First-principles data

- In4Al3P6Sb [Cm]: r²SCAN+D3(BJ)-ATM mean electronic relative permittivity 9.122, long-wavelength refractive index (mean over directions) 3.020
- In3Au4Zn [P4/mmm]: LDA (remark: doubtful: it includes the strain energy of another functional's geometry) formation energy -0.12 eV per atom
- Ga4AlBN6 [R3, No. 146], P = 2 GPa: r²SCAN+D4 volume 10.0 Å³ per atom
- LN-type ZnSnO3, +2% (11-20) biaxial strain: r2SCAN static dielectric constant 17.2
- Ca2Li3 [P-3m1]: r2SCAN density 1.072 g/cm³, mean distance to the nearest neighbour 2.997 Å, lattice constant a 4.612 Å, lattice constant c 8.493 Å, mean distance from the Li site to its first shell of neighbours 3.032 Å
- CsAg2ScP2O8 [P-3m1, No. 164]: HSE12 calculated smallest direct gap 4.761 eV, hole mass (harmonic mean over directions) 3.838 m_e, shear modulus (Hill average) 41.95 GPa, Young's modulus (Hill average) 107.6 GPa, elastic constant C11 162.0 GPa, elastic constant C12 71.57 GPa
- barium zirconium titanium oxide Ba2ZrTiO6 [C2/m, No. 12], cell parameters taken from Sr2ZrTiO6: HSE06 calculated smallest direct gap 4.053 eV
- scandium niobium oxide ScNbO4 [C2/m, No. 12], +0.8% (001) biaxial strain: HSE06 calculated smallest direct gap 5.377 eV, energy relative to the unstrained cell 1.962 meV/atom, mean in-plane stress, positive in tension 2.839 GPa [measured: ScNbO4 (P2/c): optical gap = 4.8 eV (from a fit with excitons, not a Tauc plot, at room temperature, by diffuse reflectance, on a powder)]
- strontium magnesium oxide SrMgO2 [P4/nmm, No. 129]: PBEsol+D3(BJ) calculated smallest direct gap 3.501 eV
- TaVSiC3 [P3m1, No. 156]: LDA calculated band gap 0.00 eV
- potassium rubidium silver selenide KRb3Ag4Se4 [I4mm, No. 107]: PBEsol volume 26.6 Å³ per atom
- magnesium cadmium oxide Mg2CdO3 [Cmcm, No. 63]: PBEsol (remark: without LO-TO splitting) highest zone-center phonon frequency 536 cm⁻¹
- Cd6Se3STe2 [C2]: SevenNet-l3i5+D3(BJ) (machine-learned potential) formation energy -0.50 eV per atom
- Sc-Ru-Al compound Sc2Ru2Al [Immm, No. 71]: PET-OMat-S (machine-learned potential) (remark: without LO-TO splitting) highest zone-center phonon frequency 373 cm⁻¹
- Si [Pbam, No. 55]: r2SCAN lattice constant a 7.297 Å, lattice constant b 11.94 Å, lattice constant c 3.845 Å, density 2.228 g/cm³, mean distance to the nearest neighbour 2.337 Å [measured: Si (Fd-3m): density = 2329 kg/m³ (293 K)]
- cadmium mercury zinc sulfide CdHgZn2S4 [I-4, No. 82]: HSE06 (remark: without LO-TO splitting) highest zone-center phonon frequency 312 cm⁻¹
- Y2O2BrI [P4mm, No. 99]: HSE06+D3 lattice constant a 3.864 Å, lattice constant c 9.014 Å, density 5.139 g/cm³, mean distance to the nearest neighbour 2.570 Å, shortest distance from O to its first shell of neighbours 2.222 Å, longest distance from O to its first shell of neighbours 2.224 Å
- Ta-W-Ag compound TaW3Ag2 [Cmmm, No. 65]: r²SCAN+rVV10 (remark: doubtful: it includes the strain energy of another functional's geometry) formation energy 0.37 eV per atom
- barium magnesium hydride Ba2MgH6 [P-3m1, No. 164]: PBEsol static dielectric constant 13.9
- Cd2Zn3S4Se [Imm2, No. 44]: r2SCAN lowest optical phonon at the zone centre (negative if imaginary) 42.04 cm⁻¹, mean lattice thermal conductivity at 300 K 8.271 W/(m K), mean lattice thermal conductivity at 300 K with a single isotope of each element 8.584 W/(m K)
- Zr2SSeTe2 [P3m1, No. 156], P = 1.5 GPa: LDA (remark: without LO-TO splitting) highest zone-center phonon frequency 301 cm⁻¹
- Ru-Cu-Ga-Al compound RuCuGaAl [F-43m, No. 216]: MACE-MPA-0 (machine-learned potential) (remark: without LO-TO splitting) highest zone-center phonon frequency 276 cm⁻¹
- ScAlPAs [R3m], -1% biaxial strain in the (11-20) plane: r2SCAN (remark: without LO-TO splitting) highest zone-center phonon frequency 428 cm⁻¹
- La2CSe [P63/mmc]: mBEEF volume 24.8 Å³ per atom